- SrCu2SiS4 in P-42c, No. 112, under an applied pressure of 4.5 GPa: DFT (r2SCAN) calculated smallest direct gap 1.176 eV [experiment: SrCu2SiS4 (P31) at ambient pressure: smallest direct gap = 3.4 eV (powder, diffuse reflectance)]
- Pb2CdSSe2 in I4mm, No. 107, ε_biax = +0.8% in the (001) plane: hybrid DFT (HSE06) calculated smallest direct gap 1.418 eV
- magnesium aluminate spinel in Fd-3m, No. 227, uniaxial strain ∥ [111]: +1.5%, transverse dimensions constant: DSH calculated smallest direct gap 8.821 eV, median energy of the optical transitions 16.68 eV
- phosphorus trifluoride in P63, No. 173, under an applied pressure of 2 GPa: r²SCAN+D3(BJ) calculated smallest direct gap 6.475 eV